First-principles data

tin disulfide (space group R3̄m, No. 166) by DFT-HSE06 => electronic permittivity 5.42, refractive index 2.33, birefringence 0.689, reflectance below the gap 0.159, electronic polarisability 11.0 Å³ per formula unit; vs measured: SnS2 (CdI2 type, P-3m1): size of the birefringence = 0.69 (single crystal, at 690 nm); SnS2 (P-3m1): electronic permittivity = 7.6 (in the basal plane), refractive index = 2.85 (at 589 nm, middle principal value)
MnCrGeO₆ (space group P4₂nm, No. 102), at T = 300 K by r²SCAN+U => median free path (heat carriers) 61 nm, median speed (heat carriers) 4.7 km/s, median lifetime (heat carriers) 11 ps
TaPtGa (space group F-43m), holes by r²SCAN with spin–orbit coupling (remark: The undoped crystal's own electrons and holes change the coefficient by 10 μV/K or more up to 10¹⁸ per cm³ at 900 K, and the second set's often at heavier doping and lower temperature too. Those values hang on the gap, and on giving electrons and holes the same relaxation time. HSE06 gives these bands a gap of 1.49 eV) => highest power factor over relaxation time (300 K) 20 ×10¹⁰ W/(m K² s), highest power factor over relaxation time (600 K) 66 ×10¹⁰ W/(m K² s), highest power factor over relaxation time (900 K) 110 ×10¹⁰ W/(m K² s)
hexagonal perovskite Ba₅Nb₄O₁₅, p-type conduction by r²SCAN with spin–orbit coupling (remark: The holes are so heavy that they may hop rather than move in bands, which the calculation assumes) => Seebeck coefficient at 600 K (doping 1e+18 per cm³) 819 μV/K, Seebeck coefficient at 600 K (doping 1e+19 per cm³) 621 μV/K, Seebeck coefficient at 600 K (doping 1e+20 per cm³) 422 μV/K, Seebeck coefficient at 600 K (doping 1e+21 per cm³) 222 μV/K